1. Cd7PbS7Se [R3m]: DFT (r2SCAN) cell volume per atom 26.9 A^3/atom
2. GeFe2O4 [Fd-3m], -1% biaxial strain in the (111) plane: DFT-PBEsol cell volume per atom 10.3 A^3/atom; vs expt.: unstrained GeFe2O4 (Fd-3m): volume 10.63 Å³/atom (diffraction)
3. hexagonal Sn2Al6Mn [P-62m]: DFT (LDA) cell volume per atom 17.6 A^3/atom
4. Sn5Se3Te2 [C2/m], at 1.5 GPa: vdW-DF-C09 cell volume per atom 28.4 A^3/atom
5. rhombohedral InRuF6 [R-3m]: DFT-PBEsol (remark: not the ground state; doubtful) cell volume per atom 15.3 A^3/atom
6. Re3MoO12 [Pmmm]: DFT (r2SCAN) cell volume per atom 13.4 A^3/atom
7. cubic Fe4MnTi [F-43m]: vdW-DF2 (remark: doubtful) cell volume per atom 13.2 A^3/atom
8. orthorhombic Ni7Pt [Cmmm]: MEAM (force field) cell volume per atom 11.4 A^3/atom
9. hexagonal SnTa4C2As [P-6m2]: DFT (r2SCAN) cell volume per atom 15.0 A^3/atom
10. monoclinic NiPd2PtGe4 [Pm]: PET-OMat-S (machine-learned potential) cell volume per atom 16.0 A^3/atom
11. rhombohedral Pd8Zr3La3 [R3]: DFT (r2SCAN) cell volume per atom 20.7 A^3/atom
12. orthorhombic CTe2 [Cmce], at 0.5 GPa: HSE06+D3 cell volume per atom 34.0 A^3/atom
13. cubic NiCr3 [Pm-3n], (001) plane strained biaxially by +0.5%: DFT-PBEsol cell volume per atom 11.0 A^3/atom
14. Rh4Ni3 [Cm], at 7.5 GPa: DFT (r2SCAN) cell volume per atom 12.2 A^3/atom
15. rhombohedral GaIr3B [R-3m]: DFT-PBEsol cell volume per atom 13.4 A^3/atom
16. Sr2ZnGeN [P21/m]: DFT-PBEsol cell volume per atom 22.6 A^3/atom